Simulation summary

| formula | symmetry | system | theory | remark | result | experiment |
|---|---|---|---|---|---|---|
| indium gallium aluminum antimonide (InGa$_{2}$Al$_{3}$Sb$_{6}$) | Pmm2 | - | PBEsol | - | compression modulus 51 GPa | - |
| cobalt platinum silicide (CoPtSi$_{2}$) | Pmn2$_{1}$ | - | SevenNet-l3i5 (machine-learned potential) | - | modulus of rigidity (Hill average) 43.90 GPa; Young's modulus E in the Hill approximation 121.0 GPa; Poisson's ratio ν$_{H}$ in the Hill approximation 0.378; v$_{L}$ (polycrystal) 4.852 km s⁻¹; transverse acoustic velocity v$_{T}$ in polycrystalline form 2.146 km s⁻¹; Debye temperature Θ$_{D}$ from the average sound velocity 302.8 K | - |
| intermetallic Pt$_{4}$NiAu | P4/mmm | - | PBEsol+SOC | - | N(E) within ~0.2 eV of E$_{F}$ 1.220 states/eV per atom; largest local spin magnetic moment μ$_{spin}$ 0.574 μ_B; magnitude of the largest atomic orbital magnetic moment 0.047 μ_B | - |
| gallium aluminum nitride (GaAlN$_{2}$) | R$\bar{3}$m | +0.8% strain applied along the [11$\bar{2}$0] axis | PET-OMat-S (machine-learned potential) | - | E$_{strained}$ − E$_{unstrained}$ 0.718 meV atom⁻¹; applied uniaxial stress (σ > 0 for tension) 3.109 GPa | - |
| magnesium tin oxide (MgSnO$_{3}$) | Cmcm | - | MACE-MPA-0+D3(BJ) (machine-learned potential) | - | formation energy -2.21 eV per atom | - |
| intermetallic ScAuAg | I4mm | -1% strain applied along the [110] axis | r2SCAN+SOC | - | cell volume per atom 18.2 Å3/atom | - |
| HfZrGe$_{2}$Sb$_{2}$ | Imma | - | HSE06 | - | formation energy -0.63 eV per atom | - |
| GaSc$_{3}$SeTe$_{5}$ | Pm | - | r2SCAN+SOC | - | N(E) within ~0.2 eV of E$_{F}$ 0.090 states/eV per atom | - |
| LaGaCO | R-3m | - | PBEsol | - | cell volume per atom 15.3 Å3/atom | - |
| Mo3IrCuAl3 | P3m1 | - | r2SCAN | - | phonon-limited basal-plane resistivity at 300 K 111.0 μΩ-cm; ρ$_{c}$ (phonon-limited, 300 K) 20.20 μΩ-cm; electron-phonon coupling parameter 0.352; electron mean free path (EMFP) at 300 K 6.240 nm | - |
| GdSc$_{5}$TeO$_{12}$ | P1 | - | HSE06 | doubtful | hole effective mass (harmonic mean over directions) 2.871 mₑ | - |
| intermetallic RuRhPtAl$_{3}$ | Amm2 | biaxially strained by +1.5% in the (001) plane | PET-OMAD-S (machine-learned potential) | - | cell volume per atom 13.6 Å3/atom | - |
| intermetallic TaPt$_{6}$Al | P4/mmm | - | PBEsol | - | compression modulus 268 GPa | - |
| G-phase MnAl$_{12}$ | - | - | r2SCAN | without LO-TO splitting | highest phonon wavenumber at q = 0 (without LO–TO splitting) 387 cm⁻¹ | - |
| NbPt3 | Pm-3m | - | PBEsol | - | cell volume per atom 15.4 Å3/atom | NbPt3 (P21/m): volume = 15.35 Å³/atom (diffraction) |
| trirutile MgBi$_{2}$O$_{6}$ | - | biaxially strained by +1% in the (001) plane | PBEsol | - | E$_{strained}$ − E$_{unstrained}$ 1.608 meV atom⁻¹; mean biaxial stress (tension positive) 1.985 GPa | - |